First-principles data

compound	symmetry	system	method	average volume per atom [Å³/atom]	experimental value
kuksite (Pb3Zn3TeO6(PO4)2)	-	-	r2SCAN	13.8	volume 13.74 Å³/atom (293 K, diffraction)
BaPtGe	No. 198	-	PBE	26.6	volume 25.59 Å³/atom (diffraction)
CuZn4	No. 164	-	r2SCAN	13.4	-
Hg5In5As6Se4	No. 115	-	PBE	30.1	-
Zr8Pt8Au8O	No. 6	no spin	r2SCAN	17.8	-
UIn5	Cmmm	-	r2SCAN	25.4	-
hexagonal KSF	-	-	r2SCAN	13.8	volume 14.16 Å³/atom (diffraction)
MgTeO4	No. 109	-	r2SCAN	11.0	-
UO2F2	R-3m	-	HSE06+D3	15.4	volume 16.03 Å³/atom (diffraction)
InAlF4	C2/c	-	r2SCAN+rVV10	13.1	-
HfTa	Cmme	-	r2SCAN+rVV10	19.8	-
KRh2P2	No. 139	-	vdW-DF3-opt2	19.5	volume 19.59 Å³/atom (diffraction)
SrIn2Bi2	No. 194	-	r2SCAN+rVV10	35.5	-
KCuSc2Te4	No. 10	-	r2SCAN	29.0	-
SrCoN	No. 63	-	r2SCAN+rVV10	17.5	-
SrGa4	No. 139	-	PBE	21.8	volume 21.19 Å³/atom (diffraction)
cubic SrVO3	Pm-3m	-	r2SCAN	11.3	volume 11.33 Å³/atom (diffraction)
Cu2As	No. 129	-	PBE	14.4	volume 14.21 Å³/atom (diffraction)
LaSnI	No. 12	-	r2SCAN+rVV10	36.9	-
Ba2SrPt	No. 156	-	r2SCAN+rVV10	46.7	-
LiSbF6 (lithium antimony hexafluoride)	No. 148	-	r2SCAN	12.7	-
Zr4Te3	No. 12	-	r2SCAN	26.9	-
Al2Mo3O12 (aluminium molybdate)	No. 148	-	r2SCAN	15.8	-
Pt4Al3Ge	R3	-	r2SCAN	14.8	-
chalcopyrite NaPN2	No. 122	-	r2SCAN	10.7	volume 10.78 Å³/atom (diffraction)
Ru2B3	P63/mmc	-	r2SCAN	9.3	volume 9.36 Å³/atom (diffraction)
W2O3Se5	No. 9	-	r2SCAN+rVV10	24.5	-
SnSe (stannous selenide)	No. 36	-	r2SCAN+rVV10	27.2	SnSe (Fm-3m): volume 27.27 Å³/atom (diffraction)
Tb2ThAl6	No. 191	-	r2SCAN	21.6	-
BaCuBi	No. 194	-	r2SCAN	30.9	volume 30.43 Å³/atom (diffraction)
scheelite-type lead tungsten oxide	No. 88	-	r2SCAN+rVV10	14.8	volume 14.91 Å³/atom (1 K, diffraction)
RaPt	No. 194	-	r2SCAN	32.5	-